{"formula": "Ru3P2", "sg": "P-3m1", "case": "Ru_P (q = 0) defect, 30-atom cell, P-rich growth conditions", "xc": "PET-OMAD-S (machine-learned potential)", "defect formation energy [eV]": 4.67}
{"formula": "Y3Cu2Al", "sg": "P4/mmm", "xc": "LDA", "remark": "doubtful: it includes the strain energy of another functional's geometry", "E_f [eV/atom]": -0.30}
{"formula": "Mo2RhPt", "sg": "P4/mmm", "xc": "r²SCAN", "a [Å]": 3.835, "length of lattice vector c [Å]": 4.026}
{"formula": "Co3NiSe4S4", "sg": "C2/m", "xc": "r2SCAN+rVV10", "DOS within ~0.4 eV of EF [states/eV per atom]": 0.528, "mixing energy relative to Co3NiSe8 and Co3NiS8 in the C2/m structure [meV per atom]": 0.334}
{"formula": "distrontium stannate (Sr2SnO4)", "sg": "P4_2/ncm", "case": "Hf_Sn defect, substitution level 1/4", "xc": "HISS", "calculated largest eigenvalue gap in the neighborhood of the Fermi level [eV]": 5.741, "calculated highest occupied to lowest unoccupied eigenvalue gap [eV]": 5.741, "observed": "undoped Sr2SnO4 (Cmce): optical gap = 4.6 eV (roughly, at an unstated temperature, by optical absorption)"}
{"formula": "neptunium mononitride (NpN)", "sg": "Fm-3m", "case": "(001) facet, slab thickness = 4.8 Å", "xc": "r²SCAN", "net magnetization [μ_B/atom]": 1.94}
{"formula": "ordered CoSn0.5Ge0.5", "sg": "P2_1/c", "case": "(001) facet, slab thickness = 8.1 Å", "xc": "PBEsol", "work function [eV]": 4.43}
{"formula": "Cd4HgS3Se2", "sg": "Imm2", "case": "(100) surface, 8.4 Å film", "xc": "HSE06", "surface energy γ [J/m^2]": 0.31}
{"formula": "indium sesquitelluride (In2Te3)", "sg": "I4_1md", "case": "Ga_In defect, substitution level 1/12", "xc": "r2SCANh+SOC", "calculated largest eigenvalue gap in the neighborhood of the Fermi level [eV]": 1.853, "calculated highest occupied to lowest unoccupied eigenvalue gap [eV]": 1.853, "observed": "undoped In2Te3 (F-43m): band gap = 1.0 eV (298 K)"}
{"formula": "Nb3VRu4", "sg": "P4/mmm", "case": "v_Nb (q = 0) defect (14-fold site), supercell of 32 atoms", "xc": "r²SCAN", "DOS within ~0.4 eV of EF [states/eV per atom]": 0.789}
{"formula": "MgCdZnSe3", "sg": "P3m1", "case": "(11-20) facet, slab thickness = 10.4 Å", "xc": "PBEsol", "electron affinity χ [eV]": 4.03}
{"formula": "NaLi2CrO4", "sg": "I-42m", "case": "neutral Li-on-Cr antisite, 32-atom cell, from the pure elements", "xc": "r²SCAN", "defect formation energy [eV]": 7.50}
{"formula": "Nb5In", "sg": "P4/mmm", "case": "(101) facet, slab thickness = 9.6 Å", "xc": "HISS", "work function [eV]": 3.54}
{"formula": "FrYO2", "sg": "P63/mmc", "case": "neutral Fr vacancy, 32-atom cell", "xc": "SCAN+rVV10", "cell spin magnetic moment [μB]": 0.941, "largest local magnetic moment (spin contribution) [μB]": 0.065}
{"formula": "Ti3IrO", "sg": "Cmcm", "case": "(110) facet, slab thickness = 8.6 Å", "xc": "r2SCAN+rVV10", "remark": "doubtful: it includes the strain energy of another functional's geometry", "surface energy γ [J/m^2]": 2.47}
{"formula": "Ta3Si5C8", "sg": "P3m1", "case": "N_C defect (site 3 of 8), doped with 12.5% nitrogen", "xc": "PBEsol+SOC", "DOS within ~0.4 eV of EF [states/eV per atom]": 0.335}
{"formula": "IrCuAl2", "sg": "Cmme", "case": "(110) facet, slab thickness = 8.6 Å", "xc": "PBEsol", "work function [eV]": 4.78}
{"formula": "W2MoVO8", "sg": "Cmmm", "case": "(010) facet, slab thickness = 10.2 Å", "xc": "PBEsol", "remark": "doubtful", "net magnetization [μ_B/atom]": 0.01}
{"formula": "BaH2SiP4O14", "sg": "P-1", "case": "N_O defect (site 5 of 7), doped with 3.57% nitrogen", "xc": "PBEsol", "cell spin magnetic moment [μB]": 1}
{"formula": "Hf2Ta5NbC8", "sg": "R3m", "xc": "PET-MAD-S 1.6 (machine-learned potential)", "bulk elastic modulus [GPa]": 250}
{"formula": "Fe5CoAl6", "sg": "Cmmm", "xc": "r²SCAN", "E_f [eV/atom]": -0.23}
{"formula": "LaCrP2O8", "sg": "P-3", "case": "Sn_P defect, substitution level 1/6", "xc": "r2SCAN+rVV10", "cell spin magnetic moment [μB]": 8, "largest local magnetic moment (spin contribution) [μB]": 2.260}
{"formula": "CsK2InBr4", "sg": "I4/mmm", "xc": "r²SCAN", "reciprocal of the direction-averaged inverse hole effective mass [m_e]": 0.511, "G_VRH [GPa]": 6.51, "aggregate Young's modulus Y (VRH) [GPa]": 17.11, "elastic stiffness constant C11 [GPa]": 35.31, "elastic stiffness constant C12 [GPa]": 4.54, "elastic stiffness constant C13 [GPa]": 5.27}
{"formula": "ordered Sn0.5Ge0.5Te", "sg": "Cm", "case": "V_Te (q = 0) defect (site 6 of 8), supercell size: 48 atoms, reference: pure elements", "xc": "N12", "remark": "doubtful: it includes the strain energy of another functional's geometry", "defect formation energy [eV]": 1.97}
{"formula": "Zr3Pt2NiAl3", "sg": "P-62m", "xc": "MS0", "E_f [eV/atom]": -1.02}
{"formula": "Nb3Te", "sg": "Pm-3n", "case": "Se_Te defect, doped with 12.5% selenium", "xc": "r²SCAN", "a [Å]": 5.253, "average distance from the impurity site to the 12 nearest atoms [Å]": 2.905, "volumetric strain based on volume per atom [%]": -1.005}
{"formula": "RuCo2Ni2", "sg": "C2/m", "case": "(001) facet, slab thickness = 10.6 Å", "xc": "HSE12s", "calculated electronic band gap [eV]": 0.00}
{"formula": "Ba2CuGa3Al4", "sg": "C222", "case": "Si_Ga defect (5-fold site), substitution level 1/9", "xc": "PBEsol", "energy of substitution [eV]": 0.14}
{"formula": "MgTiTa2O8", "sg": "C2", "case": "Nb_Ti defect, substitution level 1/4", "xc": "PET-OMat-S+D3(BJ) (machine-learned potential)", "energy of substitution [eV]": 1.77}
{"formula": "Ti4ZnInO2", "sg": "P-6m2", "case": "Ti_In (q = 0) defect, supercell size: 32 atoms, reference: pure elements", "xc": "SevenNet-l3i5 (machine-learned potential)", "defect formation energy [eV]": -0.64}
{"formula": "Nb2W3Mo4", "sg": "P-3m1", "case": "(0001) facet, slab thickness = 16.6 Å", "xc": "HISS+SOC", "remark": "doubtful: it includes the strain energy of another functional's geometry", "surface energy γ [J/m^2]": 3.95}
{"formula": "Fe3CoNi", "sg": "P4mm", "case": "(110) facet, slab thickness = 6.9 Å", "xc": "EAM (force field)", "surface energy γ [J/m^2]": 1.71}